First-principles data

[vdW-DF-cx] magnesium telluride [Cmc2_1], Bi incorporated on the Te sublattice (Bi_Te), biaxial ε∥ = +1.5% on (10-10), doping level 1/16: M_tot per cell = 1 μ_B, largest single-site spin moment (m_max) = 0.541 μ_B
[HSE06@PBE] ferroelectric lithium niobate(11-20) [R3c], 5.2 Å slab: calculated smallest direct gap = 5.464 eV [measured: bulk LiNbO3 (R3c): smallest direct gap 4.12 eV (optical absorption)]
[DFT (PBEsol)] Pb4Te2SSe [Pmmm]: bulk modulus B0 = 49 GPa
[HSEsol] ordered AlP0.375As0.625 [Cm], neutral Al vacancy defect (Vac_Al) (site 1 of 8), 32-atom host supercell (remark: doubtful: the moment doesn't fit the electron count, so bands are partly filled on this k-mesh): calculated width of the largest electronic gap close to EF = 0.725 eV, calculated energy separation between the highest filled and lowest empty states = 0.000 eV, M_tot per cell = 1.499 μ_B, largest single-site spin moment (m_max) = 0.283 μ_B
[r2SCAN+D4] indium monosulfide [P6_3/mmc], nanosheet, 2 monolayers: ionisation energy = 6.4 eV
[DFT (PBE)] ε-dititanium nitride(100) [P4_2/mnm], 9.9 Å slab: surface energy per unit area = 2.8 J/m2
[r2SCAN meta-GGA] AlCNbTi [P-3m1], Zr incorporated on the Nb sublattice (Zr_Nb), 25% Zr doping: cell parameter a = 3.102 angstrom, c = 13.96 angstrom, ⟨d⟩ from the doped site to its 3 NNs = 2.258 angstrom, ΔV_atom/V_atom = 2.277 %
[DFT (PBEsol)] ordered InSb0.375P0.125As0.5 [R3m]: D_calc = 5.546 g/cm^3, mean nearest-neighbour distance = 2.650 angstrom, cell parameter a = 8.807 angstrom, c = 21.59 angstrom, average distance from P to its 4 nearest neighbors = 2.603 angstrom, average distance from Sb to its 4 nearest neighbors = 2.774 angstrom
[PW91] FeAl [Pm-3m], (110) surface, 10.1 Å film: DOS within ~0.2 eV of EF = 0.981 states/eV per atom, spin polarization ratio near the Fermi energy = -53.85 %, largest single-site spin moment (m_max) = 1.835 μ_B
[r2SCAN meta-GGA] Zn3SeTe2 [P3m1], neutral Te vacancy (site 3 of 4), 36-atom cell, from the pure elements: E_f = 3.4 eV
[TPSS] ordered Sb2Se1.5Te1.5, S incorporated on the Te sublattice (S_Te) (site 3 of 3) in a sheet, sublattice concentration 1/6 (remark: doubtful): ionisation energy = 5.2 eV
[PBE+D3(BJ)] InSSbTe2 [R3m], nanosheet, 2 monolayers: cleaving energy = 0.4 J/m2
[HSE06@PBE] ordered Hf0.5Zr0.5O2(100) [I-4m2], 4.0 Å slab: calculated smallest direct gap = 6.544 eV
[PET-OMat-S (machine-learned potential)] B1 lead selenide(001), 9.3 Å slab: surface energy per unit area = 0.2 J/m2
[PBE+D3(BJ)] CuInSe2 [P3m1], (11-20) surface, 8.1 Å film (remark: doubtful: it includes the strain energy of another functional's geometry): surface energy per unit area = 0.5 J/m2
[DFT (PBE)] CoMn2Ni(110) [P4/mmm], 6.1 Å slab (remark: doubtful: it includes the strain energy of another functional's geometry): surface energy per unit area = 2.4 J/m2
[vdW-DF2] Sn3GeO8 [Cmmm], In substituting for Sn (site 2 of 2), 1 in 6 (remark: doubtful: it includes the strain energy of another functional's geometry): ΔE_sub = 1.2 eV
[DFT (PBEsol)] Ni2GeSi [Pmc21], (010) surface, 5.7 Å film: DOS within ~0.2 eV of EF = 0.656 states/eV per atom
[rev-vdW-DF2] CV2 [P-3m1], neutral O in an interstitial position (O_i), vanadium-rich, 27 atoms/cell (remark: doubtful: it includes the strain energy of another functional's geometry): E_f = -3.3 eV
[LAK] A15 GaMo3, neutral Mo-on-Ga antisite defect (Mo_Ga), 32-atom host supercell: DOS within ~0.4 eV of EF = 0.494 states/eV per atom
[rVV10] Al7S2Se6Sn [Cm], pair in the far arrangement (remark: doubtful: the reference from which the result counts may be unsound): energy change ΔE on forming the pair from isolated defects = -0.015 eV
[PET-OMAD-S (machine-learned potential)] Mo4Ti [Fmmm]: arithmetic mean of the Voigt and Reuss shear moduli = 72.43 GPa, VRH-averaged elastic modulus E = 195.7 GPa, νH = 0.351, aggregate compressional wave velocity VP = 5.806 km/s, aggregate shear-wave velocity VS = 2.784 km/s, θD from elastic constants = 375.1 K
[r2SCAN meta-GGA] YVO4 [I41/amd] (remark: doubtful: it includes the strain energy of another functional's geometry): heat of formation = -3.3 eV per atom
[DFT (PBE)] Al3AsP2(100) [Pmn2_1], 3.9 Å slab: calculated band gap Eg = 2.2 eV
[CHGNet 0.3.0 (machine-learned potential)] CGe6Si [P3m1] (remark: doubtful: it relaxed to a cell whose proportions differ from the given one's by over 8%): atomic volume = 19 Å³/atom
[DFT-LDA] ordered Ga0.5Al0.5N(11-20) [R-3m], 7.4 Å slab (remark: doubtful: it includes the strain energy of another functional's geometry): surface energy per unit area = 2.8 J/m2
[DFT (PBEsol)] ordered ScCdIn0.5Ga0.5C2 [I-42m] (remark: doubtful: the cell and its end members may not have kept one structure): ΔH_mix relative to ScCdInC2 (P-4m2) and ScCdGaC2 (P-4m2) = -3.864 meV per atom
[MACE-MPA-0 (machine-learned potential)] cuprite cuprous oxide, neutral Cu vacancy defect (Vac_Cu), oxygen-rich, 48 atoms/cell: E_f = -0.6 eV
[DFT (PBE)] hexagonal lanthanum oxide, neutral O vacancy defect (Vac_O) (4-fold site), 30-atom host supercell: average outward displacement of the defect's nearest neighbors = 0.077 angstrom, maximum host-atom displacement = 0.117 angstrom
[DFT (PBEsol)] ordered Al0.25In0.5Ga0.25As0.5P0.5 [Cmm2]: atomic volume = 24 Å³/atom
[PET-MAD-S 1.6 (machine-learned potential)] AlAs4BGa2 [Pm]: arithmetic mean of the Voigt and Reuss shear moduli = 53.50 GPa, VRH-averaged elastic modulus E = 130.2 GPa, max. Γ phonon freq. (computed cell) = 578.8 cm^-1, ΔH_mix relative to GaAlAs2 (Pmn21) and GaBAs2 (Pmn21) = 48.60 meV per atom
[DFT (PBEsol)] ordered NaAl0.5Ga0.5F4 [Amm2] (remark: doubtful): harmonic average of the effective mass of holes over crystal directions = 3.064 m₀